DFT results

1. rock-salt zinc(II) oxide [Fm-3m, No. 225], uniaxially strained by -1% along [001]: r2SCAN volume 9.7 Å³ per atom; vs measured: unstrained ZnO (P63mc): volume 11.80 Å³/atom (diffraction)
2. cubic Mg4ZnCd3Hg4 [P-43m, No. 215]: MS-PBEl volume 23.6 Å³ per atom
3. rhombohedral Ba2LaTaSe6 [R-3, No. 148]: HSE06 formation energy -1.72 eV per atom
4. monoclinic BeZnCdTe3 [Cc, No. 9]: DD-RSH-CAM+SOC computed band gap 2.51 eV